formula; space group; case; theory; remark; result; expt.
α-silver gallate; -; -; r2SCAN+rVV10; -; "theoretical density 7.35 g/cm^3; energy relative to the most stable decomposition products -67 meV atom⁻¹; atomization energy per atom 4.44 eV per atom"; -
MgZnTe2; P-4m2; (210) surface; r2SCAN+rVV10; -; γ_surf 0.6 J m-2; -
orthorhombic potassium lithium beryllium hydride (KLiBeH4); Pnma; -; r²SCAN; -; mass of H2 liberated in step 1 per unit mass of starting material 1.71 %; -
zinc-blende cadmium(II) sulfide (100); -; -; r2SCAN+rVV10; -; γ_surf 0.7 J m-2; -
orthorhombic molybdenum platinum silicide (MoPt2Si3); Pmc2_1; -; r²SCAN; -; "theoretical density 10.73 g/cm^3; energy relative to the most stable decomposition products -13 meV atom⁻¹; atomization energy per atom 5.81 eV per atom; total DOS at the Fermi energy 0.18 per eV per atom"; -
trigonal Ba3NiSb2O9 (10-12); P-3m1; -; r²SCAN; may be polar; γ_surf 1.2 J m-2; -
tetragonal Cu2BeGeTe4; I-4; -; HSE06+D3; -; mean atomic volume 24 A^3/atom; -
triclinic gold chromium oxide (AuCrO4); P-1; -; r2SCAN+U; -; K0 118 GPa; -
orthorhombic Cu2NiTeO6; Ibca; -; r2SCAN+U+rVV10; -; mean atomic volume 11 A^3/atom; -
orthorhombic chromium aluminum boride (Cr3AlB4); Pmmm; -; r²SCAN; the magnetic order is undecided; "max. atomic moment 1.53 Bohr magnetons; net magnetization 0.00 T; absolute spin polarisation at the Fermi level 0.00 %; ferromagnetic stabilization energy relative to the lowest competing magnetic order -1 meV per magnetic atom"; -
tetragonal barium beryllium nitride (Ba2BeN2); I4/mmm; -; AFQMC on cohesion (with the RPA's size correction); -; "AFQMC cohesive energy 4.223 eV per atom; relative correlation contribution to the cohesive energy 46 %"; -
orthorhombic LaIn5 intermetallic; Immm; -; r²SCAN; -; calculated E_gap 0.0 eV; -
tetragonal Zr2Zn2Al intermetallic; I4/mmm; -; the RPA on the bulk modulus (on r2SCAN's orbitals); -; random phase approximation (RPA) bulk modulus B 102.9 GPa; -
Ti10OsSb5; I422; (321) surface; r²SCAN; -; γ_surf 1.5 J m-2; -
orthorhombic sodium scandium tin oxide (NaScSnO4); Pmc2_1; -; r²SCAN; -; "modulus of elasticity in shear 72 GPa; elastic modulus (E) 182 GPa"; -
cubic Sr3Ni4Zn4 intermetallic; I-43m; (310) face, nonmagnetic calculation; r²SCAN; -; γ_surf 1.0 J m-2; -
orthorhombic lithium chromate(V) (Li3CrO4); P2_12_12_1; -; r2SCAN+U; -; "theoretical density 2.67 g/cm^3; energy relative to the most stable decomposition products 6 meV atom⁻¹"; -
monoclinic Ag2GeTeS2; Cc; -; r²SCAN; -; mean atomic volume 25 A^3/atom; -
Zr4Co4Si7; I4/mmm; (211) surface, no spin; r²SCAN; -; E_vac − EF 4.0 eV; -
tetragonal GaOF; P4_12_12; -; HSE06; -; calculated minimum direct band gap 4.78 eV; -
orthorhombic lead platinum oxide (Pb2PtO4); Pbam; -; r2SCAN+rVV10; -; "theoretical density 10.15 g/cm^3; energy relative to the most stable decomposition products 14 meV atom⁻¹; atomization energy per atom 4.44 eV per atom"; -
tetragonal Mn3GeN; I4/mcm; -; r²SCAN; -; "theoretical density 6.66 g/cm^3; energy relative to the most stable decomposition products 9 meV atom⁻¹; atomization energy per atom 4.06 eV per atom; total DOS at the Fermi energy 0.39 per eV per atom"; -
Ti10Ga3Sb3; Fmm2; u: 4.1, double counting: fixed, bands: r2scan, kelvin: 600; r2SCAN+DMFT at 600 K with U = 4.1 eV and a fixed double counting, paramagnetic; -; "paramagnetic DMFT band gap 0.0 eV; DMFT mass enhancement 1.25; coefficient of the T-linear electronic heat capacity per formula unit in DMFT 26.8 mJ/(mol K²); largest long-lived local moment along one axis in paramagnetic DMFT 0.19 Bohr magnetons; largest instantaneous local magnetic moment along one axis from DMFT 1.637 Bohr magnetons"; -
Ag3AsS3; R3c; -; HSE06; -; "calculated minimum direct band gap 2.59 eV; theoretical density 5.17 g/cm^3; energy relative to the most stable decomposition products 9 meV atom⁻¹"; smallest direct gap 2.17 eV (optical absorption), density 5.6 g/cm³
orthorhombic scandium zinc sulfide (Sc4ZnS2); Cmcm; -; r²SCAN; -; E_f -1.3 eV per atom; -
orthorhombic titanium diphosphide (TiP2); Pnma; -; r²SCAN; -; E_f -0.9 eV per atom; -
Zr2S3; C2/m; -; PBEsol; -; magnetic moment 0.0 μB per atom; -
cubic thorium monoselenide (ThSe); Fm-3m; -; r²SCAN; -; calculated E_gap 0.0 eV; band gap 0 eV (a metal, no gap)
tetragonal Sc5Ni2Bi intermetallic; I4/mcm; -; r²SCAN; -; "theoretical density 5.53 g/cm^3; energy relative to the most stable decomposition products 18 meV atom⁻¹; atomization energy per atom 4.44 eV per atom; total DOS at the Fermi energy 0.88 per eV per atom"; -
Fe5Co4; I4/mmm; double counting: fixed, bands: pbesol, kelvin: 600; PBEsol+DMFT at 600 K with a fixed double counting, paramagnetic; -; "paramagnetic DMFT band gap 0.0 eV; largest long-lived local moment along one axis in paramagnetic DMFT 2.40 Bohr magnetons; largest instantaneous local magnetic moment along one axis from DMFT 2.67 Bohr magnetons"; -
orthorhombic manganese iron boride (MnFe2B4); Immm; nonmagnetic calculation; r2SCAN+rVV10; -; "theoretical density 6.67 g/cm^3; atomization energy per atom 5.62 eV per atom; total DOS at the Fermi energy 0.587 per eV per atom"; -
hexagonal trilithium phosphide (0001); P6_3/mmc; -; r²SCAN; -; ionization potential (IP) 3.1 eV; -